Computed values

| Formula | Space group | Case | Method | Remark | Volume [Å³ per atom] | experimental value |
|---|---|---|---|---|---|---|
| Pt2AuTe6 (platinum gold telluride) | P-31m, #162 | - | DFT-r2SCAN | - | 25.8 | - |
| Pt<sub>2</sub>SnGeSe<sub>2</sub> | P2<sub>1</sub>, monoclinic | -3% isotropic strain within the (001) plane | DFT-r2SCAN | - | 19.0 | - |
| Pb<sub>2</sub>Cd<sub>2</sub>S<sub>3</sub>Se | P4/mmm, tetragonal | - | DFT-r2SCAN | - | 24.3 | - |
| antimony sesquioxide (Sb<sub>2</sub>O<sub>3</sub>) | P2<sub>1</sub>/m, monoclinic | pressurized to 2 GPa | rev-vdW-DF2 | - | 16.3 | Sb2O3 (Fd-3m) at ambient pressure: volume = 17.10 Å³/atom (diffraction) |
| Cd5MgTe5S | Cm | - | DFT-r2SCAN | - | 27.4 | - |
| C<sub>6</sub>H<sub>6</sub>N<sub>2</sub>O<sub>2</sub>Te | P-1, triclinic | pressurized to 1 GPa | PET-OMat-S+D3(BJ) (machine-learned potential) | - | 10.4 | - |
| RbSeO2F | P21/m | - | vdW-DF-cx | - | 20.0 | - |
| Al<sub>4</sub>BN<sub>4</sub>Sb | R3m, rhombohedral | - | DFT-r2SCAN | - | 12.5 | - |
| zinc tantalate (ZnTa<sub>2</sub>O<sub>6</sub>) | P4<sub>2</sub>/mnm, tetragonal | - | BEEF-vdW | - | 11.9 | ZnTa2O6 (Pbcn): volume = 11.32 Å³/atom (diffraction) |
| MgY2SiN4 | I-42m | - | DFT-PBEsol | - | 14.2 | - |
| Sn<sub>3</sub>S<sub>4</sub>Te<sub>2</sub> | P3m1, trigonal | +1% isotropic strain within the (0001) plane | r2SCAN+D3(BJ) | - | 26.2 | - |
| TaFeCo<sub>4</sub> | F-43m, cubic | - | DFT-r2SCAN | doubtful | 12.1 | - |